Computed values

| compound | symmetry | case | measured | method | remark | result |
|---|---|---|---|---|---|---|
| Rh₂NiZn₃(101̄0) slab | P3̄m1 | t_film = 3.6 Å | - | PBEsol | - | surface formation energy 2.14 J/m2 |
| NbW₄AlN₆ | P3m1 | - | - | r2SCAN | - | ΔEf -0.43 eV per atom |
| Ta₂WCo₉ | P3̄m1 | - | - | PET-OMat-S (machine-learned potential) | - | G_VRH 127.2 GPa; E_Hill 322.2 GPa; C11 428.0 GPa; C12 145.9 GPa; C13 117.5 GPa; C33 453.2 GPa |
| CaNiRuGe₂ | I4̄m2 | - | - | rVV10 | - | density of electronic states g(E) within roughly 0.4 eV on either side of the Fermi level 0.446 states/eV per atom |
| V₅B₂Ge | I4/mcm | neutral interstitial B, 32-atom simulation cell | - | PBEsol | - | density of electronic states g(E) within roughly 0.4 eV on either side of the Fermi level 0.436 states/eV per atom |
| TiTaNb₂N₄ | P4mm | - | - | r2SCAN | - | cell volume per atom 10.4 Å^3/atom |
| TiMnRhCo | F-43m | (110) surface, 8.4 Å film | - | PBEsol | - | surface formation energy 2.28 J/m2 |
| Sb₄SSeTe₄ | - | neutral missing Te atom (site 1 of 4) in a sheet, 20-atom simulation cell | - | revTPSS | doubtful | CBM depth below vacuum 4.30 eV |
| HfZrGa₂(110) slab | I4₁md | t_film = 4.1 Å | - | PBEsol | - | average nearest-neighbor distance 2.719 Å; film thickness (nucleus to nucleus) 3.123 Å; smallest interatomic separation 2.616 Å |
| Zr2C | C2/m | - | - | r2SCAN | - | cell parameter a 5.787 Å; unit cell dimension b 3.339 Å; unit-cell parameter c 5.724 Å |
| ZnTe | F-43m | Hf substituting for Zn, 12.5% Hf | undoped ZnTe (cubic, F-43m): band gap = 2.25 eV (300 K) | HSE06 | doubtful: the moment doesn't fit the electron count, so bands are partly filled on this k-mesh | computed maximum bandgap in the neighbourhood of the Fermi energy 1.366 eV; computed energy gap between occupied and unoccupied states 0.000 eV; M_tot per cell 1.748 μ_B; maximum atom-resolved spin moment 0.952 μ_B |
| NaCl-type NpTe(110) slab | - | t_film = 12.9 Å | - | LDA | doubtful | net magnetic moment μ 2.24 μ_B/atom |
| Si₂CSn | P2/m | - | - | r2SCAN | - | ρ 4.183 g/cm³; average nearest-neighbor distance 2.004 Å; cell parameter a 6.306 Å; unit cell dimension b 3.748 Å; unit-cell parameter c 6.577 Å; conventional unit cell angle β 107.3 ° |
| Cu₆Zn₅Ge | P2/m | Ni at the Cu position (next to 4 Cu, 2 Ge and 6 Zn), 1 out of 12 | - | BEEF-vdW | - | substitution energy -0.43 eV |
| Y₂Ge₃ | Immm | - | - | HSE06 | - | computed E_gap 0.00 eV |
| Mg3La3PdAu2 | P-62m | (10-10) surface, 13.4 Å film | - | PBEsol | - | density of electronic states g(E) within roughly 0.2 eV on either side of the Fermi level 0.947 states/eV per atom |
| Lu₂SnCl₂ | P3̄m1 | - | - | LDA | - | cell volume per atom 24.6 Å^3/atom |
| Ba₂GaAl₄Si₃ | P4̄m2 | neutral missing Al atom (site 3 of 3), 40-atom simulation cell | - | LDA | - | density of electronic states g(E) within roughly 0.4 eV on either side of the Fermi level 0.312 states/eV per atom |
| MgZr₅Zn₄(101) slab | P4/mmm | t_film = 9.7 Å | - | r2SCAN | - | average nearest-neighbor distance 2.841 Å; film thickness (nucleus to nucleus) 8.949 Å; smallest interatomic separation 2.754 Å |
| Pb7S3Se4 | C2/m | (100) surface, 8.6 Å film | - | HSE06 | - | computed direct gap Eg,dir 0.967 eV |
| PdNi2Zn3 | P4/mmm | - | - | PBEsol | - | ΔEf -0.36 eV per atom |
| ZrVAt₆ | P3̄1m | - | - | r2SCAN+rVV10 | - | maximum atom-resolved spin moment 2.555 μ_B |
| NdNi2P2 | I4/mmm | - | a = 3.942, c = 9.461 Å | PBEsol | - | cell parameter a 3.865 Å; unit-cell parameter c 9.466 Å; ρ 7.600 g/cm³; average nearest-neighbor distance 2.408 Å; smallest interatomic separation 2.265 Å |
| Pd₂AuSn₄(101̄1) slab | R3̄m | t_film = 7.5 Å | - | PBEsol | - | vacuum work function 4.30 eV |